HSE03 predicts that a sheet of Pt3TeS5 has a theoretical widest gap in the density of states around E$_{F}$ of 1.673 eV and a theoretical HOMO-LUMO energy gap ΔE$_{HL}$ of 1.673 eV.
HLE17 predicts that substitutional Mo on the Ag site (site 2 of 2) in Ag$_{3}$PSe$_{4}$ (space group Pmn2$_{1}$, orthorhombic) (1 in 12) has a theoretical widest gap in the density of states around E$_{F}$ of 0.308 eV and a theoretical HOMO-LUMO energy gap ΔE$_{HL}$ of 0.000 eV.
PBEsol+D3(BJ) gives stannite Cu$_{2}$ZnSiTe$_{4}$ (space group I-42m, tetragonal) a theoretical widest gap in the density of states around E$_{F}$ of 0.219 eV and a theoretical HOMO-LUMO energy gap ΔE$_{HL}$ of 0.219 eV. When it is measured, the band gap is 1.47 eV (tetragonal).
HISS gives Bi substituting for Te in a sheet of WSTe (1 in 12) a theoretical widest gap in the density of states around E$_{F}$ of 0.791 eV, a theoretical HOMO-LUMO energy gap ΔE$_{HL}$ of 0.721 eV, a total spin magnetic moment of the cell of 1 μB and a largest local spin magnetic moment μ$_{spin}$ of 0.264 μB.
evGW0@r²SCAN gives AsSe$_{2}$ (space group C2/m, monoclinic) a theoretical widest gap in the density of states around E$_{F}$ of 0.966 eV and a theoretical HOMO-LUMO energy gap ΔE$_{HL}$ of 0.966 eV.
SCAN0 predicts that Rb$_{3}$KS$_{2}$ (space group P-4m2, tetragonal) has a theoretical widest gap in the density of states around E$_{F}$ of 3.735 eV and a theoretical HOMO-LUMO energy gap ΔE$_{HL}$ of 3.735 eV.
HSE06 gives Cs2AgBiCl6 double perovskite (space group Fm-3m) a theoretical widest gap in the density of states around E$_{F}$ of 2.832 eV and a theoretical HOMO-LUMO energy gap ΔE$_{HL}$ of 2.832 eV. As measured, Cs2AgBiCl6 (Fm-3m) has a band gap of 2.77 eV (elpasolite (double perovskite), powder, indirect).
PBE0 gives a neutral Y interstitial in Mg3Y2Si3N8 (space group Pm) (32-atom cell) (remark: doubtful) a theoretical widest gap in the density of states around E$_{F}$ of 1.723 eV.
HSE06 gives a neutral native Sr interstitial in SrCaSn (space group P31m, trigonal) (27-atom cell) a theoretical widest gap in the density of states around E$_{F}$ of 0.312 eV and a theoretical HOMO-LUMO energy gap ΔE$_{HL}$ of 0.000 eV.
r²SCAN+rVV10 gives substitutional As on the Mg site in orthorhombic magnesium germanium nitride (space group Pna2$_{1}$, orthorhombic) (25% As) a theoretical widest gap in the density of states around E$_{F}$ of 0.688 eV and a theoretical HOMO-LUMO energy gap ΔE$_{HL}$ of 0.000 eV. Experimentally, MgGeN2 (Pna21) has a band gap of 4.28 eV (film, optical transmittance).
HSE06 predicts that YScIn2N4 (space group Cmmm) has a theoretical widest gap in the density of states around E$_{F}$ of 0.911 eV and a theoretical HOMO-LUMO energy gap ΔE$_{HL}$ of 0.911 eV.
EV93 gives a neutral Ti-on-Pt antisite in TiPtS4 (space group P-3m1) (36-atom cell) a theoretical widest gap in the density of states around E$_{F}$ of 0.216 eV and a theoretical HOMO-LUMO energy gap ΔE$_{HL}$ of 0.216 eV.